Computed values

crystal, space group, case, theory, remark, result, lab value
Y2Sc3N5, No. 12, -, MACE-MPA-0+D3(BJ) (machine-learned potential), -, cell volume per atom 12.6 A^3/atom, -
NaMnH3, No. 221, +0.75% biaxial strain in the (111) plane, DFT (PBEsol), not the ground state, maximum site-projected spin moment 3.778 μ_B; E_strain 0.290 meV atom⁻¹; average of the two in-plane principal stresses (tension taken as positive) 0.792 GPa, -
TiSiC2, No. 156, -, revTPSS, doubtful: it includes the strain energy of another functional's geometry, ΔEf -0.20 eV/atom, -
RuGe2, Cmce, -2% biaxial strain in the (001) plane, DFT (PBEsol), -, density of electronic states g(E) within roughly 0.4 eV on either side of the Fermi level 0.586 states/eV per atom; E_strain 5.055 meV atom⁻¹; average of the two in-plane principal stresses (tension taken as positive) -2.115 GPa, -
CoNiGeS4, Cm, -, DFT (PBE), doubtful: it includes the strain energy of another functional's geometry, ΔEf -0.31 eV/atom, -
NbMo3S8, No. 44, -, PBE+D3(BJ), doubtful, density of electronic states g(E) within roughly 0.4 eV on either side of the Fermi level 0.240 states/eV per atom, -
NiBr2, No. 166, -, rev-vdW-DF2, -, cell volume per atom 22.8 A^3/atom, volume 24.21 Å³/atom (diffraction)
PtCuAl2, No. 164, -, PET-OMAD-S (machine-learned potential), -, lowest ω_opt(Γ) (< 0 if imaginary) 127.7 cm^-1, -
ErCuNiSi2, No. 119, -, MACE-MPA-0 (machine-learned potential), -, lowest ω_opt(Γ) (< 0 if imaginary) 120.0 cm^-1, -
SnO2, P3121, -, PBE+D3, -, calculated band gap 1.80 eV, SnO2 (phase not stated): band gap 3.5 eV (before swift heavy ion irradiation)
TeCrO6, No. 6, -, LDA+U, -, hole effective mass (harmonic mean over directions) 5.165 m0, -
Pb2ZrTiO6, No. 25, +1.5% biaxial strain in the (010) plane, LDA+U, -, cell volume per atom 13.4 A^3/atom, -
Pd2GeIn, C222, -, SevenNet-l3i5 (machine-learned potential), -, cell volume per atom 17.6 A^3/atom, -
SnMgO2, P21/m, -, TPSS, -, hole effective mass (harmonic mean over directions) 1.173 m0, -
In2GaPSb2, No. 119, +1% uniaxial strain along [001], DFT (PBEsol), -, E_strain 0.460 meV atom⁻¹; uniaxial stress σ (positive in tension) 0.513 GPa, -
MgGd2Ge2, No. 127, -, MACE-MPA-0 (machine-learned potential), -, cell volume per atom 23.2 A^3/atom, volume 22.77 Å³/atom (diffraction)